Calculated properties

Task: estimate the hybrid DFT (HSE06) result for tetragonal Pb5S2SeTe2 in I4mm, tetragonal (remark: doubtful: the cells may differ in a second way, such as a distortion that only some of them made, so their differences needn't come from the stated change).
Answer: theoretical smallest direct gap 1.001 eV

Q: What does hybrid DFT (HSE06) give for hexagonal LiAgC2 in P-6m2, hexagonal (-1.5% equibiaxial strain in (0001))?
A: The theoretical smallest direct gap is 3.362 eV, the hole mass (harmonic mean over directions) is 1.206 m_e, the energy relative to the unstrained cell is 1.582 meV/atom and the mean in-plane stress, positive in tension is -0.858 GPa.

Task: estimate the DFT (LDA) result for Na2Se in P63/mmc.
Answer: theoretical smallest direct gap 0.935 eV

Q: What does DFT (r2SCAN) give for hexagonal Ga4SiC4 in P6_3mc, hexagonal (constrained to the Al4SiC4 lattice)?
A: The theoretical smallest direct gap is 2.396 eV.

Q: What does DFT (r2SCAN) give for C20H20S2 in P-1 (at 2 GPa)?
A: The theoretical smallest direct gap is 2.662 eV.

Q: What does HSE06+D3 give for n-butane (C4H10) (-2.4% equibiaxial strain in (001))?
A: The theoretical smallest direct gap is 8.537 eV.

As measured, MgMoO4 (C2/m) has a band gap of 4.97 eV (single crystal, optical absorption edge).
Task: estimate the HISS result for MgMoO4 in C2/c.
Answer: theoretical smallest direct gap 4.873 eV

Task: estimate the r2SCAN+D3(BJ) result for trigonal Ga3AlTeSe3 in P3m1, trigonal (at 4 GPa).
Answer: theoretical smallest direct gap 1.130 eV

Q: What does DD-r2SCANH give for monoclinic germanium tetrafluoride in C2/c, monoclinic ((010)-plane biaxial strain: +3%, cell clamped out of plane)?
A: The theoretical smallest direct gap is 13.38 eV.

Q: What does DD-r2SCANH give for monoclinic C16H10ZnN4S4 in C2, monoclinic (-1% equibiaxial strain in (010))?
A: The theoretical smallest direct gap is 4.849 eV.

Task: estimate the HSEsol result for tetragonal TlAlPo2 in I4/mcm, tetragonal (+1.5% equibiaxial strain in (001)).
Answer: theoretical smallest direct gap 0.684 eV and median energy of the optical transitions 3.458 eV

Task: estimate the DFT (LDA) result for cubic LiTaIrAl in F-43m, cubic.
Answer: theoretical smallest direct gap 1.235 eV

Task: estimate the HSE12 result for As3N5 in C2/c (at 20 GPa).
Answer: theoretical smallest direct gap 3.235 eV

Task: estimate the TASK result for hexagonal NaSnBi in P6_3mc, hexagonal (constrained to the NaSnSb lattice).
Answer: theoretical smallest direct gap 0.665 eV

Task: estimate the GLLB-SC result for MgPb4SSe4 in I4/m (+1% biaxial strain in the (001) plane, other dimensions held) (remark: doubtful: the k-points may have missed a band edge, or a crossing of bands).
Answer: theoretical smallest direct gap 1.908 eV

Q: What does HSE12 give for monoclinic Ga3TeSe2 in C2/m, monoclinic?
A: The theoretical smallest direct gap is 2.271 eV.

Q: What does BEEF-vdW give for trigonal Ca3Mg6BiSb2As3 in P31m, trigonal?
A: The theoretical smallest direct gap is 0.870 eV.

Task: estimate the HSEsol result for monoclinic tritin tetroxide in P2_1/c, monoclinic.
Answer: theoretical smallest direct gap 2.724 eV

Task: estimate the hybrid DFT (HSE06) result for orthorhombic KSiO2H in Cmcm, orthorhombic (constrained to the KCO2H lattice).
Answer: theoretical smallest direct gap 3.550 eV

Task: estimate the DFT (LDA) result for rhombohedral GeZrO3 in R3m, rhombohedral.
Answer: theoretical smallest direct gap 3.511 eV

Task: estimate the hybrid DFT (HSE06) result for monoclinic Mg2Pb5S5Se2 in Cm, monoclinic.
Answer: theoretical smallest direct gap 1.326 eV

Task: estimate the r2SCAN+D3(BJ) result for rhombohedral As2SSe2 in R-3m, rhombohedral.
Answer: theoretical smallest direct gap 0.622 eV

Task: estimate the DD-RSH-CAM result for rhombohedral Bi2LaGaO6 in R3, rhombohedral.
Answer: theoretical smallest direct gap 4.778 eV and median energy of the optical transitions 8.098 eV

Task: estimate the evGW@r2SCAN result for monoclinic PbSn4O9 in C2, monoclinic.
Answer: theoretical smallest direct gap 5.093 eV

Q: What does hybrid DFT (HSE06) give for tetragonal LaLuV2O8 in I-4m2, tetragonal?
A: The theoretical smallest direct gap is 4.495 eV.

Experimentally, unstrained TiO2 (anatase, I41/amd) has a smallest direct gap of 3.5 eV and a hole mass of 0.8 m_e.
Task: estimate the hybrid DFT (HSE06) result for baddeleyite-type TiO2 in P21/c (+2% uniaxial strain along [010]).
Answer: theoretical smallest direct gap 3.956 eV, hole mass (harmonic mean over directions) 1.003 m_e, energy relative to the unstrained cell 3.488 meV/atom and uniaxial stress, positive in tension 6.123 GPa

Q: What does hybrid DFT (HSE06) give for In4AlP2Sb3 in C2?
A: The theoretical smallest direct gap is 0.897 eV and the hole mass (harmonic mean over directions) is 0.133 m_e.

Q: What does hybrid DFT (HSE06) give for monoclinic arsenic pentoxide in C2/c, monoclinic?
A: The theoretical smallest direct gap is 4.077 eV.

Q: What does CAM-B3LYP give for triclinic C10H9BrN2O in P-1, triclinic?
A: The theoretical smallest direct gap is 6.906 eV.

Q: What does HSE03 give for monoclinic Au2CdSiSe3Te in Cm, monoclinic?
A: The theoretical smallest direct gap is 0.630 eV and the hole mass (harmonic mean over directions) is 0.525 m_e.

Task: estimate the GW (G0W0@HSE06) result for Cu4AlGa3O8 in P1.
Answer: theoretical smallest direct gap 1.921 eV

Measurements on YVO4 (I41/amd) find a band gap of 3.8 eV.
Task: estimate the HLE17 result for scheelite-type yttrium orthovanadate in I4_1/a, tetragonal.
Answer: theoretical smallest direct gap 2.849 eV